First-principles data

We ran PET-OMat-S (machine-learned potential) on AlVSe$_{4}$ (#10) (remark: doubtful: it includes the strain energy of another functional's geometry) and found that its formation enthalpy is -0.58 eV atom⁻¹.

When scheelite-type silver perrhenate(001) surface (5.8 Å film) is calculated with PW91 (remark: doubtful: it includes the strain energy of another functional's geometry), the surface energy σ is 0.19 J m-2.

When Ag substituting for Mg in CaMgNi4 (F-43m) (1 in 4) is calculated with DFT-PBEsol, the lattice constant a is 6.899 angstrom, the mean distance between the dopant and its 16 nearest neighbours is 2.890 angstrom and the volumetric strain based on volume per atom is -0.321 %.

We ran PET-MAD-S 1.6 (machine-learned potential) on Sb$_{4}$As$_{2}$PNF$_{2}$ (#8) and found that its modulus of rigidity (Hill average) is 12.94 GPa, its VRH Young's modulus is 31.46 GPa and its highest Gamma-point phonon wavenumber of the calculated cell is 561.8 cm-1.

We ran DFT-PBE on Zn$_{6}$SSe$_{5}$(010) surface (#8) (18.1 Å film) and found that its surface energy σ is 0.31 J m-2.

When the (010) surface of NiAl2 (P21/m) (5.6 Å film) is calculated with PET-OMat-S (machine-learned potential), the surface energy σ is 1.10 J m-2.

When TaVO$_{5}$(010) surface (#11) (5.6 Å film) is calculated with rSCAN, the calculated direct gap E$_{g}$,dir is 2.512 eV.

We ran DFT-PBE on a v$_\text{Zn}^{×}$ center (site 2 of 2) in Zn$_{2}$HfSnO$_{6}$ (#146) (40-atom cell) and found that its mean outward displacement of first-shell atoms from the defect site is 0.213 angstrom and its maximum host-atom displacement Δr$_{max}$ is 0.253 angstrom.

We ran DFT-PBE on Ti4MoW3C4N4 (P3m1) and found that its calculated E$_{g}$ is 0.00 eV.

We ran DFT-PBEsol on brookite titanium dioxide(010) surface (13.8 Å film) and found that its surface energy σ is 1.02 J m-2. As measured, TiO2 (brookite, Pbca) has a mean surface energy of 1 J/m² (calorimetry).

We ran PW91 on Al$_{2}$Cu(001) surface (#71) (4.1 Å film) and found that its D(E) averaged from about 0.2 eV below to about 0.2 eV above E$_{F}$ is 0.388 states/eV per atom.

We ran DFT-PBE on Hf$_{2}$Sn$_{2}$S$_{5}$O$_{3}$ (#8) and found that its formation enthalpy is -1.38 eV atom⁻¹.

We ran DFT-r2SCAN on CoPt$_{2}$Ni (#65) and found that its calculated E$_{g}$ is 0.00 eV.

When PbSi$_{7}$(11$\bar{2}$0) surface (#160) (9.9 Å film) is calculated with DFT (LDA), the work function Φ is 4.68 eV.

When a v$_\text{Sc}^{×}$ center in L12 scandium trialuminide (32-atom cell) is calculated with DFT-r2SCAN, the mean outward displacement of first-shell atoms from the defect site is -0.067 angstrom and the maximum host-atom displacement Δr$_{max}$ is 0.067 angstrom.

When the (11-20) surface of HfZrN2 (P-6m2) (9.4 Å film) is calculated with RPBE, the work function Φ is 3.71 eV.

We ran SevenNet-l3i5 (machine-learned potential) on MgZnCd$_{4}$O$_{6}$ (#8) and found that its modulus of rigidity (Hill average) is 25.65 GPa, its VRH Young's modulus is 71.07 GPa, its highest Gamma-point phonon wavenumber of the calculated cell is 505.5 cm-1, its energy of mixing ΔE$_{mix}$ (reference states: Mg$_{5}$ZnO$_{6}$ and ZnCd$_{5}$O$_{6}$, both in space group P31m) is -1.481 meV/atom, its Hill-averaged Poisson ratio is 0.385 and its v$_{L}$ (polycrystal) is 4.896 km/s.

When S substituting for N in rock-salt TiN (Fm-3m) (1 in 16) is calculated with DFT-r2SCAN, the D(E) averaged from about 0.4 eV below to about 0.4 eV above E$_{F}$ is 0.407 states/eV per atom.

When boron nitride (#187) is calculated with MS2, the calculated E$_{g}$ is 4.73 eV. When it is measured, the optical gap is 6.04 eV (deep-UV cryogenic micro-photoluminescence of the exciton).

When a (100)-oriented surface of anhydrite II (calcium sulfate) (10.5 Å film) is calculated with DFT-PBEsol, the E$_{vac}$ − E$_{CBM}$ is 1.77 eV.

When a 2D form of BiSbSTe$_{2}$ is calculated with DFT-PBEsol, the E$_{vac}$ − E$_{CBM}$ is 4.41 eV.

When Hf$_{3}$ZrN$_{4}$(11$\bar{2}$0) surface (#166) (4.8 Å film) is calculated with DFT-PBE, the mean nearest-neighbor separation is 2.197 angstrom, the slab thickness between the outermost nuclei is 3.095 angstrom and the min. internuclear distance is 2.162 angstrom.

We ran DFT-PBEsol on PbSn$_{4}$Se$_{5}$ (#139) and found that its formation enthalpy is -0.47 eV atom⁻¹.

We ran DFT-PBEsol on a H$_\text{i}^{×}$ center in Re$_{2}$C (#194) (24-atom cell) and found that its D(E) averaged from about 0.4 eV below to about 0.4 eV above E$_{F}$ is 0.244 states/eV per atom.

When AlGa$_{2}$P$_{3}$(100) surface (#36) (11.6 Å film) is calculated with DFT-PBE, the IP is 5.54 eV.

When a Cu$_\text{Ni}$ center (site 2 of 2) in ThNi (#62) (1 in 16) is calculated with DFT-r2SCAN, the D(E) averaged from about 0.4 eV below to about 0.4 eV above E$_{F}$ is 0.867 states/eV per atom.

When a C$_\text{i}^{×}$ center in gamma-molybdenum monocarbide (#187) (36-atom cell, C-rich) is calculated with DFT (LDA) (remark: doubtful: it includes the strain energy of another functional's geometry), the defect formation enthalpy ΔH$_{f}$ is 3.39 eV.

We ran DFT-PBEsol on InGa$_{2}$PAs$_{2}$(100) surface (#44) (4.0 Å film) and found that its mean nearest-neighbor separation is 2.385 angstrom, its slab thickness between the outermost nuclei is 2.667 angstrom and its min. internuclear distance is 2.288 angstrom.

When zinc-blende boron phosphide (#216) is calculated with HSE06@PBE, the calculated direct gap E$_{g}$,dir is 4.298 eV. Experiment gives BP (F-43m) a smallest direct gap of 4.25 eV (film, photo- and electroreflectance).

When a sheet of Ge2SSe (P21/m) (1 layer) is calculated with DFT (LDA), the energy of cleavage is 0.49 J m-2.

When CaF2-type cobalt disilicide(111) surface (15.3 Å film) is calculated with optB86b-vdW, the D(E) averaged from about 0.2 eV below to about 0.2 eV above E$_{F}$ is 0.472 states/eV per atom.

We ran HSE06@PBE on a 2D form of calcium hydride bromide (#129) (3 layers) and found that its E$_{vac}$ − E$_{CBM}$ is 2.06 eV.